Simulation summary

When PbCd3Te4 [P-43m, no. 215] is calculated with GGA-PBEsol, the E_form is -0.27 eV/atom.
When Sn2PdNi2 [P3m1, no. 156] (+0.5% equibiaxial strain in (0001)) is calculated with MACE-MPA-0 (machine-learned potential), the strain energy per atom is 0.700 meV per atom and the average in-plane stress (σ_xx + σ_yy)/2 (tensile > 0) is 1.321 GPa.
We ran r2SCAN meta-GGA on Ag3TeSe4 [Cmmm] (-0.5% uniaxial strain along [001]) (remark: doubtful) and found that its density of states N(E) averaged over approximately E_F ± 0.4 eV is 0.440 states/eV per atom.
When Sn2NbZr2Se10 [P3m1, no. 156] is calculated with r2SCAN+rVV10, the mass per unit volume is 5.710 g/cc, the average nearest-neighbor distance is 2.683 Å, the cell parameter a is 3.752 Å, the c is 31.07 Å and the average distance from the Nb site to its 6 nearest neighbors is 2.655 Å.
We ran MACE-MPA-0 (machine-learned potential) on ZnCu3Ni4 [I4/mmm, no. 139] (-2.4% equibiaxial strain in (100)) and found that its strain energy per atom is 14.24 meV per atom and its average in-plane stress (σ_xx + σ_yy)/2 (tensile > 0) is -8.709 GPa.
We ran MACE-MPA-0 (machine-learned potential) on AlSn2NbO6 [Amm2] (remark: doubtful: it relaxed to a cell whose proportions differ from the given one's by over 8%) and found that its cell volume per atom is 14.0 Å^3/atom.
When Al5InAs3Sb3 [P3m1, no. 156] is calculated with MS1, the harmonic average of the effective mass of holes over crystal directions is 0.232 m_e.
We ran r2SCAN+rVV10 on α-PbO [P4/nmm] (-2% uniaxial strain along [110]) and found that its cell parameter a is 3.938 Å, its c is 5.096 Å, its mass per unit volume is 9.380 g/cc, its average nearest-neighbor distance is 2.306 Å, its minimum distance from Pb to its nearest neighbors is 2.306 Å and its distance from lead to the furthest atom in its first coordination sphere is 2.306 Å. When unstrained PbO (litharge (tetragonal), P4/nmm) is measured, the density is 9.35 g/cm³. When unstrained PbO (α, tetragonal, P4/nmm) is measured, a = 3.97, c = 5.02 Å.
We ran HSE06 hybrid DFT on ordered MgSn0.5Si0.5N2 [Ama2, no. 40] and found that its mass per unit volume is 4.302 g/cc, its average nearest-neighbor distance is 1.861 Å, its cell parameter a is 6.644 Å, its lattice constant b is 6.658 Å and its c is 8.776 Å.
When ordered W0.5Mo0.5Se2 [Cmm2, no. 35] is calculated with r2SCAN+rVV10, the cell parameter a is 3.316 Å, the lattice constant b is 13.34 Å, the c is 5.720 Å, the mass per unit volume is 7.821 g/cc and the average nearest-neighbor distance is 2.530 Å.
We ran PET-MAD-S 1.6 (machine-learned potential) on SnIr7 [Fm-3m, no. 225] and found that its cell volume per atom is 14.7 Å^3/atom.
We ran r2SCAN meta-GGA on CdSrRb2As2 [P-4m2, no. 115] and found that its cell volume per atom is 33.7 Å^3/atom.
We ran rigid-ion Morse (force field) on SrSnO3 (strontium stannate) [Imma, no. 74] (+1% equibiaxial strain in (100)) and found that its strain energy per atom is 2.467 meV per atom and its average in-plane stress (σ_xx + σ_yy)/2 (tensile > 0) is 2.912 GPa.
We ran MACE-MPA-0 (machine-learned potential) on Fe8PtCo2 [C2/m, no. 12] and found that its E_form is -0.04 eV/atom.
We ran PBEsol+DMFT on NiCo2Ru [Cm, no. 8] (+4.5% equibiaxial strain in (010)) and found that its maximum PM-phase persistent d-shell moment is 0.871 μ_B, its largest instantaneous d-shell magnetic moment is 1.662 μ_B and its quasiparticle mass enhancement factor m*/m_b is 2.195.
We ran GGA-PBEsol on Zn3MnTe4 [R3m, no. 160] (magnetic configuration: parallel) and found that its cell parameter a is 8.633 Å, its c is 10.57 Å, its mass per unit volume is 5.558 g/cc and its average nearest-neighbor distance is 2.639 Å.
We ran evGW0@r2SCAN on BaLaNiSbO6 [Cm] (remark: doubtful: the step to a band edge, which was taken from another method's bands, may not hold here) and found that its calculated band gap is 4.22 eV.
When InTlCl6 [C2, no. 5] (-2.4% equibiaxial strain in (001)) is calculated with r2SCAN+D3(BJ), the strain energy per atom is 6.034 meV per atom and the average in-plane stress (σ_xx + σ_yy)/2 (tensile > 0) is -1.360 GPa.
We ran rigid-ion Morse (force field) on GeO2 (germanium dioxide) [C2/m, no. 12] (uniaxially strained by +1% along [001]) and found that its cell volume per atom is 24.0 Å^3/atom. In experiments on unstrained GeO2 (P42/mnm), the volume is 9.23 Å³/atom (diffraction).
When NiPd4Ru4 [I4/mmm, no. 139] is calculated with GGA-PBEsol, the density of states N(E) averaged over approximately E_F ± 0.2 eV is 1.425 states/eV per atom.
We ran r2SCAN meta-GGA on HfTaNbWSi2 [Cm] and found that its cell volume per atom is 16.2 Å^3/atom.
We ran MACE-MPA-0 (machine-learned potential) on AlFeRuTa [F-43m, no. 216] and found that its Voigt–Reuss–Hill shear modulus is 126.0 GPa, its E_VRH is 326.1 GPa, its C11 is 429.6 GPa, its C12 is 181.7 GPa, its C44 is 127.3 GPa and its VRH Poisson's ratio is 0.294.
We ran r2SCAN meta-GGA on CuNi2IO6 [R3] and found that its cell volume per atom is 10.7 Å^3/atom.
When WYO4 [I4_1/a, no. 88] (at 6 GPa) is calculated with r2SCAN meta-GGA, the volumetric change is -4.255 %.
When BiNiO3 (bismuth nickelate) [Imma, no. 74] is calculated with LDA+SOC (remark: doubtful: it includes the strain energy of another functional's geometry), the energy difference ΔE with respect to the R-3c phase is 5.30 meV per atom.
When ordered Cd0.5Hg0.5Se0.25Te0.75 [Amm2, no. 38] is calculated with MACE-MPA-0 (machine-learned potential) (remark: without LO-TO splitting), the ω_max(Γ) is 152 cm-1.
We ran PBEsol+SOC on Co2UGe2 [I4/mmm, no. 139] (biaxially strained by +2.4% in the (001) plane, cell otherwise fixed) (remark: doubtful: the cells may be in different spin or electronic states, so their differences needn't come from the stated change) and found that its magnetic moment per atom is 0.30 μ_B/atom.
When Ag6Si [R-3m] is calculated with SevenNet-l3i5 (machine-learned potential), the C11 is 67.32 GPa, the C12 is 124.5 GPa, the C13 is 76.71 GPa, the C33 is 116.6 GPa and the C44 is -24.73 GPa.
When InCo6Fe5 [Immm, no. 71] (-1.6% equibiaxial strain in (001)) is calculated with GGA-PBEsol, the distance from iron to the furthest atom in its first coordination sphere is 2.836 Å and the out-of-plane strain normal to (001) is 1.187 %.
We ran GGA-PBEsol on HTT NiLa2O4 (uniaxially strained by +1.5% along [001]) (remark: not the ground state) and found that its density of states N(E) averaged over approximately E_F ± 0.2 eV is 0.282 states/eV per atom, its spin polarisation of the electronic states near the Fermi level is -65.16 % and its maximum local spin moment is 0.310 μ_B. Experiment gives unstrained NiLa2O4 (phase not stated) an ordered moment of 1.68 μB (for Ni, neutron diffraction).
When Ga3Cr7 [C2/m, no. 12] is calculated with r2SCAN meta-GGA (remark: doubtful), the density of states N(E) averaged over approximately E_F ± 0.2 eV is 0.260 states/eV per atom, the spin polarisation of the electronic states near the Fermi level is -31.31 % and the maximum local spin moment is 2.883 μ_B.
We ran r2SCAN+D3(BJ)-ATM on C7H5NO5 [P-1, no. 2] and found that its effective mass of electrons is 3.54 m_e.